DFT results

Calculations on a (11-20) surface slab of TaN (about 7 Å thick) with HSEsol (remark: doubtful: this k-mesh is coarse for a metal) yield a work function of 4.73 eV.
With GGA-PBEsol, we obtain for a (110) film of LiAg (about 11 Å thick, with Zn for the outermost Li) a work function of 4.37 eV.
With r²SCAN, we obtain for NiAs-type SnCu(10-10) surface in P63/mmc (14.2 Å film) a work function of 4.42 eV.
Calculations on a (10-10) surface slab of AuCuSn2 (about 7 Å thick, with In for the outermost Sn) with r²SCAN yield a work function of 3.95 eV.
Calculations on cubic VC(0 0 1) surface (16.5 Å film) with WC yield a work function of 4.31 eV. When VC (Fm-3m) is measured, the work function is 3.85 eV (298 K).
With LDA, we obtain for a (0001) surface slab of RuIr (about 9 Å thick ({0001} on the underlying hexagonal axes)) a work function of 5.77 eV.
With BLYP+SOC, we obtain for body-centered cubic W(1 1 0) surface (8.9 Å film) a work function of 4.48 eV. In the lab, the (110) surface of W (Im-3m) shows a work function of 5.25 eV (bcc, (110) face, thermionic emission).
With GGA-PBEsol, we obtain for the (100) surface of anti-Ruddlesden–Popper Ca4As2O in I4/mmm (11.2 Å film) a work function of 2.95 eV.
With GGA-PBEsol, we obtain for orthorhombic MnFe2Ni3(1 1 0) surface in Pmmm (6.1 Å film) a work function of 4.91 eV.
Calculations on rhombohedral CoNiSi4(11-20) surface in R-3m (3.8 Å film) with vdW-DF-C09 yield a work function of 4.62 eV.
With GGA-PBEsol, we obtain for tetragonal TiNbCu2(1 1 0) surface in P4mm (8.8 Å film) a work function of 4.44 eV.
Calculations on monoclinic Ti2CN(0 1 0) surface in C2/m (7.5 Å film) with r²SCAN yield a work function of 3.51 eV.
With r2SCAN+rVV10, we obtain for hexagonal MoP(11-20) surface in P-6m2 (9.6 Å film) a work function of 4.66 eV.
Calculations on trigonal Ta2N(10-10) surface in P-3m1 (13.4 Å film) with r²SCAN yield a work function of 4.09 eV.
Calculations on cubic CoFe(1 1 0) surface in Pm-3m (9.9 Å film) with GGA-PBEsol yield a work function of 4.98 eV.
With RPBE, we obtain for the (110) surface of beta-Sn in I41/amd (12.4 Å film) a work function of 4.21 eV. Experiment gives Sn (I41/amd) a work function of 4.43 eV (contact potential difference).